TaAu2 [P6/mmm] by r2SCAN+rVV10 -> net magnetic moment μ 0.00 μB per atom
PtHfO4 [Cmmm] by HSE06 -> theoretical min. direct gap 2.22 eV, theoretical electronic band gap Eg with SOC included 2.29 eV
Ti₂Tl₆O₆S [Pmmn, no. 59] by r2SCAN+rVV10 -> net magnetic moment μ 0.00 μB per atom
ReCsO₄ [R3, no. 146] by PBE0 -> theoretical min. direct gap 7.03 eV, calculated density 4.43 g/cm3, decomposition energy (negative if stable) 17 meV per atom [experiment: ReCsO4 (orthorhombic H0_4, Pnma): density = 4.99 g/cm³]
FeCo₂Si(331) surface [Fm-3m, no. 225] by r2SCAN -> work function Φ 4.37 eV
SnPd₃Mg₆ [P4/mmm, no. 123] by r2SCAN -> average volume per atom 18.7 Å³/atom
HgNi(110) surface [Pm-3m, no. 221], no spin by r2SCAN -> work function Φ 4.71 eV
OsAc₃ [P6₃22, no. 182] by isotropic Eliashberg theory in r2SCAN -> isotropic Eliashberg Tc (r2SCAN) 0.3 K
OF(112) surface [C2/c, no. 15] by r2SCAN+rVV10 -> surface energy σ 0.12 J m⁻²
GaAlBi2 [I-42d], (211) surface by r2SCAN+rVV10 -> surface energy σ 0.59 J m⁻²
TiAlYBaO₆ [Pc, no. 7] by MS2 -> net magnetic moment μ 0.00 μB per atom
ordered Zr₀.₇₅Ti₀.₂₅O₂ [I-42m, no. 121] by HSE06 -> theoretical min. direct gap 5.20 eV
SnSc₂S₄ [Fd-3m, no. 227] by HSE06 -> net magnetic moment μ 0.00 μB per atom
Ti₂O₃F₂ [I4₁/amd, no. 141] by r2SCAN -> net magnetic moment μ 0.00 μB per atom
Nb₂TaLiNa₂O₆ [Cmcm, no. 63] by r2SCAN -> net magnetic moment μ 0.00 μB per atom
SrZn2(AsO4)2 [P21/c] by HSE06 -> theoretical energy gap 5.08 eV
NaLiCu2O4 [P2/m] by r2SCAN+U -> E_form -1.18 eV per atom
Sn₃Ti₄ZrO₁₆ [Pc, no. 7] by r2SCAN -> E_form -2.81 eV per atom
hafnon (HfSiO₄), temperature: 300 by r2SCAN -> lattice thermal conductivity along the c axis at 300 K (BTE, r2SCAN) 22.26 W/m·K [experiment: thermal conductivity = 13.3 W/(m K) (polycrystal, 97.6% dense, 303 K, laser flash and hot disk)]
Mo₂ScS₄Cl₃ [P312, no. 149] by r2SCAN+rVV10 -> E_form -1.58 eV per atom
ordered Sn₀.₂Ge₀.₈Te [Cm, no. 8] by r2SCAN+rVV10 -> bulk elastic modulus 36 GPa
Ti₄Fe₂GdNaO₁₂ [P4₂mc, no. 105] by r2SCAN+U -> E_form -2.95 eV per atom
Ta₂MgO₆ [P4₂/mnm, no. 136], temperature: 300 by Boltzmann equation in PET-OMAD, on a structure that the potential relaxed and DFT didn't -> average lattice thermal conductivity at 300 K from the Boltzmann transport equation with a machine-learned potential 7.55 W/m·K, isotopically pure mean κL at 300 K (MLIP, BTE) 7.57 W/m·K, average fractional linewidth Γ/ω at T = 300 K from the phonon BTE with an ML potential 2.54 %, MLIP-BTE fraction of phonon thermal conductivity arising from intermode tunneling at 300 K 6.31 %, 4-phonon scattering normalised by total scattering for heat-transporting modes at 300 K (phonon Boltzmann equation, MLFF) 9.1 %, MFP below which phonons contribute 50% of κ_lat at 300 K (ML potential, BTE) 28.6 nm
Zr₇Al₂ZnN₁₁ [Cm, no. 8] by r2SCAN -> calculated density 5.89 g/cm3, decomposition energy (negative if stable) 51 meV per atom, cohesive energy per atom 6.47 eV per atom, total density of states (TDOS) at EF 0.19 per eV per atom
CsTi3Bi5 [P6/mmm], spin-orbit: if heavy by the bands' velocities (r2SCAN, with PBEsol's spin-orbit correction) -> r²SCAN intraband plasma frequency with spin-orbit coupling correction, if any 3.44 eV
ordered Hf₀.₅Zr₀.₅RhSb(111) surface [P-4m2, no. 115] by r2SCAN (remark: may be polar) -> surface energy σ 1.89 J m⁻²
ScYLiNaSeS₃ [R3m, no. 160] by Meep, on r2SCAN with the gap of HSE06 -> wire-grid polarization extinction ratio (PER) at 193 nm 52.0 dB, TM transmittance of the wire grid at 193 nm 27 %
TiAlCl₆ [P-31m, no. 162], temperature: 300, grain: 20 by Boltzmann equation in r2SCAN+U+rVV10 (remark: without scattering by spins) -> Tr(κph)/3 at 300 K from the phonon Boltzmann equation at the r2SCAN+U level 5.51 W/m·K, lowest directional κL at 300 K (r2SCAN+U, phonon BTE) 0.79 W/m·K, κ_lat anisotropy ratio (max/min) at 300 K from BTE calculations using r2SCAN with a Hubbard U correction 18.89, average lattice thermal conductivity at 300 K for a grain size of 20 nm (r2SCAN+U+rVV10) 2.8 W/m·K
mullite-type Mn₂SmO₅ by r2SCAN+U -> bulk elastic modulus 174 GPa
Al₂Zn₂Y₃Ge₄As [P2/m, no. 10] by r2SCAN -> net magnetic moment μ 0.00 μB per atom
ZrHf₂N₄ [Cmcm, no. 63] by r2SCAN -> average volume per atom 12.0 Å³/atom
CaNb2O4 [Pbcm] by r2SCAN with independent particles and HSE06's gap, at long wavelengths -> zero-frequency birefringence at the independent-particle level 0.847, long-wavelength refractive index (IPA) 2.74